the P21/c monoclinic phase of ZrO2 with Er dopants at 6.25% of cation sites and charge-neutralizing O vacancies at 1.56% of sites (Zr30Er2O63 SQS supercell, one configuration, matched to the polar phase's (001) plane at 0% biaxial strain, own lowest-energy orientation) was studied in DFT-r2SCAN (remark: not checked against measurements; 4f levels left out), where its calculated band gap (counting any defect levels) equals 4.11 eV.

tetragonal P42/nmc ZrO2 co-doped with V on 12.5% of cation sites and N on 6.25% of anion sites (zero external stress, random alloy modelled by one Zr28V4O60N4 SQS) was studied in r2SCAN+rVV10 (remark: not checked against measurements; the tetragonal cell is distorted, and is tetragonal only on average), where its calculated band gap (counting any defect levels) equals 2.43 eV.

Within r2SCAN+rVV10, P21/c-phase HfO2 with 6.25% of cation sites Al, 6.25% of cation sites Y and 3.12% of O sites vacant to compensate charge (zero external stress, random alloy modelled by one Hf28Al2Y2O62 SQS) (remark: not checked against measurements) is found to have a calculated band gap (counting any defect levels) of 4.24 eV.

Within DFT-PBEsol, antipolar orthorhombic (Pbca) HfO2 with Si on 3.12% of the cation sites and uncompensated vacancies on 3.12% of the O sites (stress-free, one quasi-random Hf31SiO62 cell) (remark: not checked against measurements) is found to have a calculated band gap (counting any defect levels) of 1.50 eV.

o-ZrO2 (Pca2₁, polar) (film orientation (111), biaxial strain ε = -3%) was studied in HSE06 on r2SCAN+rVV10 geometries (remark: not checked against measurements), where its calculated band gap equals 5.58 eV.

polar orthorhombic (Pca21) Hf0.5Zr0.5O2 with Ce on 6.25% of the cation sites ((111) film at -1% biaxial strain, one quasi-random Hf15Zr15Ce2O64 cell, lowest unconstrained path found for polarization reversal in 32 formula units) was studied in HSE06 on r2SCAN+rVV10 geometries, where its calculated band gap (at the transition state) equals 4.14 eV.

rutile-type TiO2 ((101) thin film, in-plane strain 25% of that for lattice matching to IrO2, film space group P21/c) was studied in DD-PBE0 on r2SCAN+rVV10 geometries (remark: not checked against measurements), where its calculated band gap equals 3.01 eV.

the P21/c monoclinic phase of HfO2 with Yb dopants at 6.25% of cation sites and charge-neutralizing O vacancies at 1.56% of sites (zero external stress, random alloy modelled by one Hf30Yb2O63 SQS) was studied in DFT-PBEsol (remark: not checked against measurements; 4f levels left out), where its calculated band gap (counting any defect levels) equals 3.59 eV.

Within DFT (LDA), AlN:In (16.7 cat%), layered hexagonal structure with the layers fixed flat (epitaxially strained to the (0001) plane of the wurtzite phase at +3% biaxial strain, single Al40In8N48 SQS) (remark: the same calculation in HSE06 missed its lab check) is found to have a calculated band gap (counting any defect levels) of 2.45 eV.

Ge-doped zinc-blende Al0.75Sc0.25N (12.5% of cation sites) with 4.17% compensating cation vacancies (zero external stress, random alloy modelled by one Al28Sc12Ge6N48 SQS) was studied in HSE06 on r2SCAN+rVV10 geometries (remark: this method missed its lab check), where its calculated band gap (counting any defect levels) equals 2.79 eV.

layered hexagonal (held flat) GaN with Ca on 12.5% of the cation sites and Hf on 12.5% of the cation sites (stress-free, one quasi-random Ga36Ca6Hf6N48 cell) was studied in DFT-PBEsol (remark: the same calculation in HSE06 missed its lab check), where its calculated band gap (counting any defect levels) equals 1.06 eV.

Within DD-PBE0 on r2SCAN+rVV10 geometries, MgO (rock salt) ((111) film, -1% epitaxial strain, R-3m structure) (remark: not checked against measurements) is found to have a calculated band gap of 8.28 eV.

Within HSE06 on r2SCAN+rVV10 geometries, tetragonal (P42/nmc) ZrO2 with Mn on 9.38% of the cation sites and compensating vacancies on 4.69% of the O sites (stress-free, one quasi-random Zr29Mn3O61 cell) (remark: not checked against measurements; an electronic state is unsure) is found to have a calculated band gap (counting any defect levels) of 3.70 eV.

Within r2SCAN+rVV10, the monoclinic P21/c phase of HfO2 with 6.25% of its cations replaced by Sr, one adjacent cation plane after another along the c axis of the polar phase, and 3.12% of its O atoms removed for charge neutrality (Hf30Sr2O62 periodic cell, no epitaxial constraint, relaxed lattice) (remark: not checked against measurements) is found to have a calculated band gap (counting any defect levels) of 4.43 eV.

Within r2SCAN+rVV10, Te-doped polar orthorhombic ZrO2 (Pca2₁) with Te on 3.12% of cation sites (zero external stress, random alloy modelled by one Zr31TeO64 SQS) (remark: not checked against measurements) is found to have a calculated band gap (counting any defect levels) of 3.56 eV.

Within HSE06 on r2SCAN+rVV10 geometries, P21/c Hf0.5Zr0.5O2 with 18.8% of the cations replaced by Si (zero external stress, random alloy modelled by one Hf13Zr13Si6O64 SQS) (remark: not checked against measurements; the monoclinic phase is strongly distorted) is found to have a calculated band gap (counting any defect levels) of 5.44 eV.

anatase TiO2 co-doped with 1 Ga and 1 P on Ti sites per 16 formula units (most stable of the configurations tested, unstressed, P1 space group) was studied in HSE06 on r2SCAN+rVV10 geometries (remark: not checked against measurements), where its calculated band gap equals 3.66 eV.

Within HSE06 on r2SCAN+rVV10 geometries, CaZrO3 crystallized in a perovskite lattice (Pnma, fully optimized at zero pressure) (remark: not checked against measurements) is found to have a calculated band gap of 5.68 eV.

Within DFT-PBEsol, wurtzite-structure Zn0.67Mg0.33O with 8.33% cation-site occupancy by yttrium and 4.17% charge-compensating metal-site vacancies (zero external stress, random alloy modelled by one Zn26Mg16Y4O48 SQS) (remark: the same calculation in HSE06 missed its lab check) is found to have a calculated band gap (counting any defect levels) of 1.44 eV.

Within HSE06 on r2SCAN+rVV10 geometries, GaN:La (16.7 cat%), layered hexagonal structure with the layers fixed flat (epitaxially strained to the (0001) plane of the wurtzite phase at -1% biaxial strain, single Ga40La8N48 SQS) (remark: this method missed its lab check) is found to have a calculated band gap (counting any defect levels) of 2.10 eV.

wurtzite AlN with charge-compensating vacancies on 2.08% of cation sites and 2.08% of N sites (Al47N47 cell at zero stress, uniform ferroelectric switching through the h-BN-like structure) was studied in HSE06 on r2SCAN+rVV10 geometries, where its calculated band gap (at the transition state) equals 2.34 eV.

Within DFT-HSE06, wurtzite GaN with Be on 12.5% of the cation sites and Sn on 12.5% of the cation sites (stress-free, one quasi-random Ga36Be6Sn6N48 cell) (remark: this method missed its lab check) is found to have a calculated band gap (counting any defect levels) of 2.39 eV.

wurtzite GaN with B on 8.33% of the cation sites (stress-free, one quasi-random Ga44B4N48 cell) was studied in HSE06 on r2SCAN+rVV10 geometries (remark: this method missed its lab check), where its calculated band gap (counting any defect levels) equals 3.49 eV.

tetragonal (P42/nmc) ZrO2 with Si on 6.25% of the cation sites (clamped to the polar phase's (001) plane at -2% biaxial strain, in its own lowest orientation, one quasi-random Zr30Si2O64 cell) was studied in DFT-PBEsol (remark: not checked against measurements), where its calculated band gap (counting any defect levels) equals 4.07 eV.

Within DFT-r2SCAN, the P21/c monoclinic phase of Hf0.5Zr0.5O2 with Fe dopants at 12.5% of cation sites and charge-neutralizing O vacancies at 3.12% of sites (zero external stress, random alloy modelled by one Hf14Zr14Fe4O62 SQS) (remark: not checked against measurements) is found to have a calculated band gap (counting any defect levels) of 1.80 eV.

HfO2 in the tetragonal P42/nmc structure with Bi replacing 6.25% of the cations, charge-balanced by vacancies on 1.56% of the O sites (zero external stress, random alloy modelled by one Hf30Bi2O63 SQS) was studied in DFT (LDA) (remark: not checked against measurements; the tetragonal cell is distorted, and is tetragonal only on average), where its calculated band gap (counting any defect levels) equals 3.31 eV.

Within HSE06 on r2SCAN+rVV10 geometries, a 5-layer stack of WSe2 in AbA BcB AbA BaB CbC stacking (site order: bottom to top, uppercase = anion) (remark: not checked against measurements) is found to have a calculated band gap of 1.63 eV.

GdAlO3 perovskite in Pnma was studied in DD-PBE0 on r2SCAN+rVV10 geometries (remark: 4f levels left out), where its calculated band gap equals 7.46 eV. In the lab, it shows an optical gap of 7.08 eV (host exciton energy).

Lu-doped polar orthorhombic ZrO2 (Pca2₁) with Lu on 12.5% of cation sites and charge-compensating vacancies on 3.12% of O sites (zero external stress, random alloy modelled by one Zr28Lu4O62 SQS) was studied in DFT (LDA) (remark: not checked against measurements; the polar phase is strongly distorted; the atoms moved further after the cell was relaxed, which leaves some stress), where its calculated band gap (counting any defect levels) equals 3.60 eV.

Within HSE06 on r2SCAN+rVV10 geometries, tetragonal (P42/nmc) ZrO2 with In on 12.5% of the cation sites and Ta on 12.5% of the cation sites (stress-free, one quasi-random Zr24In4Ta4O64 cell) (remark: not checked against measurements) is found to have a calculated band gap (counting any defect levels) of 5.41 eV.

Within HSE06 on r2SCAN+rVV10 geometries, Al-doped ferroelectric HfO2 (Pca21, 6.25% cation substitution, 1.56% of O sites vacant for charge compensation) with dopants filling adjacent (001) cation planes one after another (stress-free conditions, Hf30Al2O63 computational cell, concerted polarization reversal of the whole cell via the tetragonal state) (remark: the tetragonal structure is distorted) is found to have a calculated band gap (at the transition state) of 5.79 eV.

Hf0.5Zr0.5O2 in the monoclinic P21/c structure with 1.56% O-site vacancies, uncompensated (Hf16Zr16O63 SQS supercell, one configuration, matched to the polar phase's (111) plane at 0% biaxial strain, own lowest-energy orientation) was studied in HSE06 on r2SCAN+rVV10 geometries (remark: not checked against measurements; the monoclinic phase is strongly distorted), where its calculated band gap (counting any defect levels) equals 2.42 eV.